Simulation summary

DFT (PBEsol) predicts that Ca2AgAuCu2Si4 [C222, no. 21] has a V/N of 17.2 A^3/atom.
TM predicts that InAlSe2Te [Cm, no. 8] has a density of states within about 0.2 eV of the Fermi energy of 0.066 states/eV per atom.
r2SCAN meta-GGA gives SrMgIn2 [Fm-3m, no. 225] an E_form of -0.36 eV atom⁻¹.
r2SCAN meta-GGA gives NaIBr6 [R-3] an E_form of -0.53 eV atom⁻¹.
As measured, unstrained GaSe (R3m) has a band gap of 2.0 eV. HISS predicts that γ-gallium(II) selenide [R3m, no. 160] (under +3% shear between [11-20] and [1-100]) has a theoretical bandgap energy of 2.15 eV.
PET-MAD-S 1.6 (machine-learned potential) gives In2Al5As5Bi2 [R3m, no. 160] an E_form of -0.34 eV atom⁻¹.
r2SCAN meta-GGA gives Mg3Zn2Te5 [I-4m2, no. 119] (uniaxial [001] strain of +2.25%) (remark: without LO-TO splitting) a maximum zone-center phonon frequency (no LO-TO splitting) of 300 1/cm.
DFT (PBEsol) predicts that Co3PtN [Pm-3m, no. 221] (remark: without LO-TO splitting) has a maximum zone-center phonon frequency (no LO-TO splitting) of 572 1/cm.
vdW-DF2 predicts that SrAu2GaSn [I-4m2] (remark: doubtful: it relaxed to a cell whose proportions differ from the given one's by over 8%) has a theoretical bandgap energy of 0.00 eV.
HLE16 predicts that Pb5S2Se2Te [R3m, no. 160] (remark: doubtful) has an average electron effective mass of 0.24 m_0.
DFT (PBEsol) predicts that Mn2IrSn [F-43m, no. 216] (remark: not the ground state) has a V/N of 14.7 A^3/atom.
In experiments on MnFeAl2 (alloy, Pm-3m), the saturation moment per atom is 0.4725 μB (5 K, vibrating sample magnetometry). DFT (PBEsol) predicts that MnFeAl2 [Fm-3m, no. 225] has a net magnetization of 0.66 Bohr magnetons per atom.
SevenNet-l3i5 (machine-learned potential) predicts that Ta3Ir2In3 [P-62m, no. 189] (remark: doubtful: it relaxed to a cell whose proportions differ from the given one's by over 8%) has an E_form of -0.22 eV atom⁻¹.
r2SCAN meta-GGA gives Cs2Cd2OSe2 [C2/m] a harmonic mean of the directional hole effective masses of 0.750 m_0.
HSE06+D3(BJ) gives Th3S3H3IBr2 [Cm, no. 8] a V/N of 22.6 A^3/atom.
PET-OMat-S (machine-learned potential) gives V6RuCo [Pm-3, no. 200] a V/N of 13.1 A^3/atom.
HSE06 hybrid DFT gives NbMoPd [P4/nmm] a theoretical bandgap energy of 0.00 eV.
r2SCAN meta-GGA predicts that OsAs4 [C222_1, no. 20] (remark: doubtful) has a ⟨ε∞⟩ of 20.34 and a directionally averaged long-wavelength refractive index of 4.511.
PET-OMAD-S (machine-learned potential) predicts that Pb2Mg2S3Se [R-3m, no. 166] has a wavenumber of the lowest-lying optical phonon at the Brillouin zone centre (negative if imaginary) of 47.63 1/cm.
rev-vdW-DF2 predicts that TiMnPb [P6_3/mmc, no. 194] (remark: doubtful) has a net magnetization of 0.75 Bohr magnetons per atom.
r2SCAN meta-GGA predicts that AgC2N3 [Pnma] has a first-shell C bond distance (max.) of 1.288 angstrom.
SevenNet-0 (machine-learned potential) gives ScWN3 [R3c] (remark: without LO-TO splitting) a maximum zone-center phonon frequency (no LO-TO splitting) of 661 1/cm.
HSE12s predicts that CoW [Pm-3m, no. 221] (cell parameters taken from CoFe) has a net magnetization of 1.16 Bohr magnetons per atom.
r2SCAN meta-GGA gives KAl2F7 [Cmmm, no. 65] a density of 3.370 g/cc, an average distance from each atom to its closest neighbor of 1.912 angstrom, a lattice parameter a of 5.935 angstrom, a b lattice parameter of 10.40 angstrom, a c-axis lattice parameter of 3.608 angstrom and a ⟨dNN⟩ (Al site, 7-fold coordination) of 1.914 angstrom.
r2SCAN meta-GGA gives full-Heusler Ba2AuSb (remark: without LO-TO splitting) a maximum zone-center phonon frequency (no LO-TO splitting) of 98 1/cm.
DFT-LDA gives NaCdP [P4/nmm, no. 129] a bulk modulus of 47 GPa.
DFT (PBEsol) gives TiAlCu2 [P4/nmm, no. 129] an elastic stiffness coefficient c33 of 143.7 GPa, an elastic stiffness coefficient c44 of 102.7 GPa, an isotropic Poisson ratio (VRH) of 0.362, a vL (polycrystal) of 5.606 km/s, a speed of sound (shear waves, polycrystal) of 2.610 km/s and a Debye temperature from elastic constants of 368.5 K.
HSE06 hybrid DFT predicts that Ti3Nb3Si4 [Amm2, no. 38] (remark: doubtful: it includes the strain energy of another functional's geometry) has an E_form of -0.85 eV atom⁻¹.
MACE-MPA-0 (machine-learned potential) predicts that CdAl2SeTe3 [P1, no. 1] has an E_form of -0.58 eV atom⁻¹.
r2SCAN meta-GGA predicts that BaCdO2 [Pnma, no. 62] has a theoretical direct band gap of 1.555 eV.
BEEF-vdW predicts that Ni2AgSn [P6_3/mmc, no. 194] has an E_form of 0.01 eV atom⁻¹.
DFT (PBEsol) gives CsLaSTe [R3m, no. 160] a wavenumber of the lowest-lying optical phonon at the Brillouin zone centre (negative if imaginary) of 52.02 1/cm, a ⟨ε∞⟩ of 5.876, a directionally averaged long-wavelength refractive index of 2.424 and a double refraction (ne − no) of -0.307.